HSE06 run on Mo2RuCu [Cmmm] finished: DOS near EF (about ±0.2 eV) = 0.478 states/eV per atom, mean magnitude of the group velocity on the Fermi surface = 6.064 10⁵ m/s
SevenNet-l3i5 (machine-learned potential) run on LuNbS4 [C2/c] finished: ΔEf = -1.3 eV atom⁻¹
HLE17 run on FrCsAt2 [P4/mmm] finished: computed minimum direct energy gap = 3.979 eV
HSE06 run on NbZn2Ga [P4/mmm] (remark: doubtful: it includes the strain energy of another functional's geometry) finished: ΔEf = -0.3 eV atom⁻¹
r2SCAN+SOC run on InGa2Zn [R-3m], on the lattice of InGa2Al finished: DOS near EF (about ±0.2 eV) = 0.379 states/eV per atom, mean magnitude of the group velocity on the Fermi surface = 13.45 10⁵ m/s
r2SCAN run on Ga3SbS3 [Cm] finished: mean bond length between the Ga site and its 4 nearest neighbours = 2.415 Å
PBEsol+SOC run on CuSeO3 [P-1], at 8 GPa (remark: not the ground state) finished: net magnetization = 0.2 μB/atom [measured: CuSeO3 (Pnma) at ambient pressure: saturation moment per atom 0.16 μB (powder, SQUID magnetometry in 1 T)]
PET-OMat-S (machine-learned potential) run on Cd2SnS4 [I-42m] finished: Hill-averaged shear modulus GH = 12.03 GPa, modulus of elasticity (Hill average) = 31.13 GPa, elastic tensor component C11 = 33.77 GPa, elastic tensor component C12 = 16.90 GPa, elastic tensor component C13 = 22.67 GPa, elastic tensor component C33 = 35.76 GPa
HSE06 run on YCo2B2 [Fddd] finished: computed band-gap energy = 0.0 eV
PBEsol+D3(BJ) run on BaAlGaTe4 [P-42m] finished: atomic volume = 32 Å³ per atom
HSE06+BSE run on delafossite CuAlO2 [R-3m], +0.8% uniaxial strain along [11-20] (remark: doubtful: the reference from which the result counts may be unsound) finished: binding energy of the lowest Q = 0 exciton = 0.585 eV
MACE-MPA-0 (machine-learned potential) run on CoSnSi [F-43m] finished: atomic volume = 16 Å³ per atom